Calculated properties

Within r2SCAN, monoclinic RbK(OH)Cl (space group P2₁/m) is found to have a volume of 22.4 Å³ per atom.
Within r2SCAN, tetragonal LaNiAsO (space group P4/nmm) is found to have a volume of 17.4 Å³ per atom.
Within r2SCAN, Pd8Ga2Te (space group Immm) is found to have a volume of 15.7 Å³ per atom.
Within r2SCAN+rVV10, monoclinic HfVSe₄ (space group C2/m) is found to have a volume of 23.5 Å³ per atom.
Within r2SCAN, tetragonal ZrCo₄Sn₆ (space group I4̄2m) is found to have a volume of 18.3 Å³ per atom.
Within r2SCAN, cubic Mg₂IrCu (space group Fm3̄m) is found to have a volume of 14.8 Å³ per atom.
Within r2SCAN, hexagonal NbMn₆Ge₆ (space group P6/mmm) is found to have a volume of 13.9 Å³ per atom.
Within r2SCAN, orthorhombic NaPtUSe₃ (space group Cmcm) is found to have a volume of 24.2 Å³ per atom.
Within r2SCAN, TiV2Pt (space group Ama2) is found to have a volume of 14.4 Å³ per atom.
hexagonal Ba₄MgRh₂Cu (space group P6̄m2) was studied in r2SCAN+rVV10, where its volume equals 36.8 Å³ per atom.
Within r2SCAN, Ba5Ga2Al3Sn (space group P-6m2) is found to have a volume of 31.6 Å³ per atom.
Within r2SCAN+rVV10, La3GeP (space group Pmmn) is found to have a volume of 29.4 Å³ per atom.
Within r2SCAN+rVV10, monoclinic Na₃PmTb₂Te₆ (space group C2/m) is found to have a volume of 31.6 Å³ per atom.
Within r2SCAN, Sc6P2N (space group P21/c) is found to have a volume of 18.1 Å³ per atom.
Within r2SCAN, orthorhombic YTaC₂ (space group Pnma) is found to have a volume of 13.9 Å³ per atom.
TbOsB4 (space group Pbam) was studied in r2SCAN, where its volume equals 10.2 Å³ per atom.
Within r2SCAN, tetragonal GdIn (space group P4/mmm) is found to have a volume of 26.9 Å³ per atom. Measurements on GdIn (P4/mmm) find a volume of 26.70 Å³/atom (diffraction).
monoclinic Rb₂Y₂US₆ (space group C2/m) was studied in r2SCAN+rVV10, where its volume equals 29.5 Å³ per atom.
V2W3Mo (space group C2/m) was studied in r2SCAN, where its volume equals 15.0 Å³ per atom.
Within r2SCAN, monoclinic Ba₃Mg₇Zn₄ (space group C2/m) is found to have a volume of 27.0 Å³ per atom.
cubic MgPtGe (space group F4̄3m) was studied in r2SCAN, where its volume equals 18.4 Å³ per atom.
Within r2SCAN, monoclinic BaCuGaF₆ (space group C2) is found to have a volume of 15.7 Å³ per atom.
Within r2SCAN, orthorhombic La₆In₅Al (space group Immm) is found to have a volume of 30.5 Å³ per atom.
Within r2SCAN, tetragonal La₄AgAl (space group P4/mmm) is found to have a volume of 31.5 Å³ per atom.
C14H20N2S2 (space group P-1) was studied in r2SCAN+rVV10, where its volume equals 8.9 Å³ per atom.
orthorhombic NaHgOsO₄ (space group Cmcm) was studied in r2SCAN+rVV10, where its volume equals 19.0 Å³ per atom.
Within r2SCAN+rVV10, monoclinic Ta₂PtSe₆ (space group C2/m) is found to have a volume of 22.3 Å³ per atom.
Within r2SCAN, tetragonal V₂CuAu (space group P4mm) is found to have a volume of 14.3 Å³ per atom.
orthorhombic SrZnOSe (space group Cmc2₁) was studied in r2SCAN, where its volume equals 21.0 Å³ per atom.
C14H30CuN8O2S2 (space group P-1) was studied in r2SCAN+rVV10, where its volume equals 8.6 Å³ per atom.
Within r2SCAN+U, LiCaNp2O8 (space group Cm) is found to have a volume of 13.7 Å³ per atom.
orthorhombic Eu₂Pt₃Sn₅ (space group Cmc2₁) was studied in r2SCAN, where its volume equals 22.6 Å³ per atom.